Computed values

## tetracobalt nitride (Co<sub>4</sub>N) (Pm-3m), 16 GPa
WC results
atomic volume: 9.5 A^3/atom

## Ga<sub>2</sub>NAs (R3m), (0001) in-plane biaxial strain of +1.6%
DFT (r2SCAN) results
unit-cell edge length a: 3.652 Å
c: 17.85 Å
density: 5.518 g cm⁻³
average nearest-neighbor distance: 2.106 Å
smallest first-neighbour distance of nitrogen: 1.950 Å
longest N bond length in the first coordination shell: 2.174 Å

## RbCuAlF<sub>6</sub> (P312)
MS-B86bl results
remark: doubtful: the average over energy may be far from the value at the Fermi level itself, and can even change the other way
electronic DOS in a window of about ±0.2 eV centered on the Fermi energy: 0.590 states/eV per atom

## Zn<sub>3</sub>In<sub>2</sub>Se<sub>6</sub> (R3), [11-20] axis strained uniaxially by +2.25%
DFT (r2SCAN) results
harmonic mean of the directional hole effective masses: 0.376 m₀
E(ε) − E(0): 2.267 meV atom⁻¹
uniaxial tensile stress (negative in compression): 1.304 GPa

## BaSrRhGe (R3m)
DFT (PBEsol) results
formation enthalpy: -0.51 eV per atom

## Cd2HgZnSe4 (Imm2)
hybrid DFT (HSE06) results
density: 6.069 g cm⁻³
average nearest-neighbor distance: 2.568 Å
unit-cell edge length a: 8.526 Å
lattice parameter b: 8.554 Å
c: 12.11 Å

## K<sub>2</sub>SrCdSb<sub>2</sub> (P-4m2)
MS2 results
atomic volume: 36.6 A^3/atom

## Co<sub>4</sub>Ni (Immm), (100) in-plane biaxial strain of -1%
DFT (PBEsol) results
atomic volume: 10.2 A^3/atom

## C<sub>8</sub>O<sub>4</sub>S<sub>2</sub> (Pca2<sub>1</sub>)
rVV10 results
atomic volume: 14.0 A^3/atom
measured: volume 14.67 Å³/atom (diffraction)

## CsRbHgTe (P-43m)
DFT (PBEsol) results
average electron effective mass: 0.32 m₀

## TaPdTe4 (Cm), +1% biaxial strain in the (100) plane, other dimensions held
DFT (LDA) results
electronic DOS in a window of about ±0.2 eV centered on the Fermi energy: 0.570 states/eV per atom

## Pt4Co2PdNi (Amm2)
DFT (PBEsol) results
formation enthalpy: -0.01 eV per atom

## FePt5 (C2/m)
PET-OMat-S (machine-learned potential) results
atomic volume: 15.2 A^3/atom

## GdAuAl<sub>4</sub>Ge<sub>2</sub> (R-3m)
DFT (r2SCAN) results
electronic DOS in a window of about ±0.2 eV centered on the Fermi energy: 0.192 states/eV per atom
spin polarization ratio near the Fermi energy: 5.38 %
max. atomic spin moment m<sub>s</sub>: 7.136 Bohr magnetons

## PdSe<sub>5</sub>SF<sub>2</sub> (P1)
r2SCAN+rVV10 results
density: 4.850 g cm⁻³
average nearest-neighbor distance: 2.174 Å
unit-cell edge length a: 4.308 Å
lattice parameter b: 6.981 Å
c: 7.561 Å
average nearest-neighbor distance at the 2-coordinate Pd site: 1.971 Å

## MgPdAu<sub>6</sub> (I4/mmm), under biaxial strain of -2.4% in the (001) plane, other dimensions fixed
DFT (PBEsol) results
remark: doubtful
E(ε) − E(0): 21.85 meV atom⁻¹